First-principles data

1. Pb2Sn2I7Br, sheet, +2% biaxial strain in its plane: r²SCAN strain energy per atom 2.964 meV per atom, mean in-plane stress (σxx + σyy)/2 (negative in compression) 0.388 N/m
2. PdPtFe2 [Pmmm]: PET-OMat-S (machine-learned potential) volume per atom 13.1 A^3/atom
3. Mo4SSe7 [P3m1], (0001) plane strained biaxially by -0.8%: PBE+D3(BJ) electron band mass 0.55 mₑ
4. Nb4HfC2N3 [R3m], (0001) plane strained biaxially by -0.8%: r2SCAN+rVV10 computed VBM–CBM gap 0.00 eV
5. ZrHfMg4O8 [C2/m], with the lattice vectors of Mg4HfTiO8: rVV10 (remark: doubtful) direction-averaged hole mass mh (harmonic mean) 1.537 mₑ
6. Mg5CdTe6 [C2], uniaxially strained by +2% along [010]: HSE06@PBE computed direct band gap 1.776 eV
7. NbAs2 [C2/m], uniaxially strained by +1% along [100]: PBEsol longest center-to-vertex distance in the As coordination polyhedron 3.064 Å, avg. transverse strain εT -0.205 %
8. Hf2AlKO6 [Amm2]: PBEsol (remark: doubtful) direction-averaged hole mass mh (harmonic mean) 2.164 mₑ
9. In6P5As [R3]: GFN1-xTB (tight binding) lowest optical phonon frequency at Γ (imaginary shown as negative) 40.95 cm-1
10. VSmO3 [Pm-3m]: PET-OMat-S (machine-learned potential) volume per atom 12.0 A^3/atom; vs lab value: volume 11.77 Å³/atom (diffraction)
11. BiLiSe3 [R-3c]: PBEsol+D3 electronic DOS in a window of about ±0.2 eV centered on the Fermi energy 0.608 states/eV per atom
12. Cd2Br3I [P-6m2]: LDA formation energy from the elements -0.82 eV per atom
13. calcite-type GaBO3 [R-3c]: AM05 volume per atom 8.7 A^3/atom; vs lab value: volume 8.53 Å³/atom (100 K, diffraction)
14. TiZr2O6 [Immm]: MACE-MPA-0 (machine-learned potential) formation energy from the elements -3.25 eV per atom
15. Ni2PtFe9 [P4/mmm], at a pressure of 10 GPa: PBE total magnetic moment per atom 1.59 μB per atom
16. WMoSe3Te, sheet: HSE06@PBE computed direct band gap 1.889 eV
17. BiHgCa [F-43m]: PBE+D3 volume per atom 31.0 A^3/atom
18. AlInPSb [Pmm2], uniaxially strained by -1% along [001]: PBEsol computed VBM–CBM gap 0.30 eV
19. Ba3TaTi2O9 [P4/mmm], -1.5% uniaxial strain along [110]: PBE (remark: doubtful) electronic DOS in a window of about ±0.4 eV centered on the Fermi energy 0.195 states/eV per atom
20. SnSiO4 [P63mc]: SevenNet-0+D3(BJ) (machine-learned potential) formation energy from the elements -2.02 eV per atom
21. Ge3Si5 [Cm], uniaxially strained by -1.5% along [100]: GFN1-xTB (tight binding) volume per atom 22.6 A^3/atom
22. MoWSn2S8 [Pmm2], (100) plane strained biaxially by -1.5%: rVV10 longest center-to-vertex distance in the Sn coordination polyhedron 2.798 Å, εzz (z normal to the (100) plane) 0.662 %
23. lithium formate monohydrate (LiCH3O3), (001) plane strained biaxially by -1.5%: MACE-MPA-0+D3(BJ) (machine-learned potential) lowest optical phonon frequency at Γ (imaginary shown as negative) 43.16 cm-1
24. AlScO3 [R3c], +2% strain along the [1-100] axis, no transverse cell relaxation: MACE-MPA-0+D3(BJ) (machine-learned potential) strain energy per atom 4.400 meV per atom, longitudinal stress in uniaxial tension (+) or compression (−) 7.168 GPa
25. alpha-TiNBr [Pmmn], uniaxially strained by -4.5% along [001]: vdW-DF-C09 volume per atom 17.0 A^3/atom; vs lab value: unstrained TiNBr (Pmmn): volume 18.26 Å³/atom (diffraction)
26. In2SeS [P3m1], at a pressure of 6 GPa: PET-OMAD-S+D3(BJ) (machine-learned potential) volume per atom 23.1 A^3/atom
27. NbCoSc2O6 [C2/m]: SevenNet-l3i5 (machine-learned potential) Hill shear modulus 37.47 GPa, Young's modulus (Voigt–Reuss–Hill average) 98.55 GPa, VRH Poisson's ratio 0.315, speed of sound (longitudinal, polycrystalline) 5.562 km/s, polycrystalline transverse sound velocity 2.890 km/s, Debye temperature from elastic constants 414.9 K
28. NbP [F-43m]: HSEsol computed VBM–CBM gap 0.00 eV; vs lab value: NbP (I41md): band gap 0 eV (a metal, no gap)
29. Al4CoCd [Pmma]: PBEsol calculated density 4.787 g/cc, mean nearest-neighbour distance 2.462 Å, lattice parameter along the a axis 7.932 Å, lattice parameter b 3.719 Å, cell length c 6.567 Å, ⟨dNN⟩ (Cd site, 13-fold coordination) 3.079 Å
30. GeSiN2O [Cm], -0.75% biaxial strain in the (100) plane: PBEsol lattice parameter along the a axis 10.20 Å, lattice parameter b 2.961 Å, cell length c 4.744 Å, calculated density 3.773 g/cc, mean nearest-neighbour distance 1.702 Å, min. Ge–1NN distance 1.767 Å
31. Bi2ScNaSb2 [Amm2]: vdW-DF-cx (remark: doubtful) N(EF) 0.504 states/eV per atom
32. Mg2Br3I [P3m1]: PBE+D3 (remark: doubtful: it includes the strain energy of another functional's geometry) formation energy from the elements -1.60 eV per atom